Simulation summary

According to r²SCAN, LiRhO2 [Fd-3m] has a calculated smallest valence-to-conduction band separation at the same k-point of 1.85 eV. According to HSE, tetragonal AgZn₂GaO₄ [#121] has a calculated smallest valence-to-conduction band separation at the same k-point of 1.91 eV. At the HSE level, monoclinic CaV₄O₁₁ [#12] shows a calculated smallest valence-to-conduction band separation at the same k-point of 3.50 eV. At the HSE level, InGeTe3 [P-31m] shows a calculated smallest valence-to-conduction band separation at the same k-point of 1.30 eV. At the HSE level, monoclinic InSe [#9] shows a calculated smallest valence-to-conduction band separation at the same k-point of 1.29 eV. Experimentally, InSe (hexagonal layered) has a smallest direct gap of 1.4 eV. According to r2SCAN+rVV10, hexagonal WMoSe₄ [#187] has a calculated smallest valence-to-conduction band separation at the same k-point of 1.42 eV. Experimentally, WMoSe4 (alloy, P63/mmc) has a smallest direct gap of 1.6 eV (80 K, reflectance). According to HSE, tetragonal BeCdSi₂P₄ [#82] has a calculated smallest valence-to-conduction band separation at the same k-point of 2.07 eV, a mass density of 3.32 g/cc and an E_hull (compound itself excluded from the hull) of 51 meV/atom. According to HSE, orthorhombic Cs₆Cd₆Te₁₁ [#26] has a calculated smallest valence-to-conduction band separation at the same k-point of 1.38 eV and a calculated band-gap energy (incl. SOC) of 1.29 eV. At the HSE level, orthorhombic KGeNbO₅ [#33] shows a calculated smallest valence-to-conduction band separation at the same k-point of 5.10 eV and a calculated band-gap energy (incl. SOC) of 5.07 eV. At the HSE level, tetragonal PbYBiZrO₆ [#100] shows a calculated smallest valence-to-conduction band separation at the same k-point of 2.93 eV. At the HSE level, trigonal AlS₃O₉Cl₃ [#147] shows a calculated smallest valence-to-conduction band separation at the same k-point of 6.30 eV. At the HSE level, MgNi3O7 [R-3c] shows a calculated smallest valence-to-conduction band separation at the same k-point of 2.69 eV. According to r²SCAN, rhombohedral Ga₃Rh₅O₁₂ [#146] has a calculated smallest valence-to-conduction band separation at the same k-point of 1.68 eV. According to HSE, orthorhombic Sr₂CdBi₂ [#36] has a calculated smallest valence-to-conduction band separation at the same k-point of 0.46 eV. At the r2SCANh level, orthorhombic CdTiO₃ [#26] shows a calculated smallest valence-to-conduction band separation at the same k-point of 3.71 eV, a calculated band-gap energy (incl. SOC) of 3.70 eV, a mass density of 6.33 g/cc and an E_hull (compound itself excluded from the hull) of 27 meV/atom. In the lab, CdTiO3 (orthorhombic, Pnma) shows a density of 6.5 g/cm³ (298 K). In the lab, CdTiO3 (phase not stated) shows a band gap of 2.8 eV. In the lab, CdTiO3 (Pnma) shows a band gap of 2.8 eV (powder, diffuse reflectance). According to r2SCAN+rVV10, wurtzite MgTe [#186] has a calculated smallest valence-to-conduction band separation at the same k-point of 3.15 eV. Experimentally, it has a band gap of 3.49 eV (β, wurtzite, direct).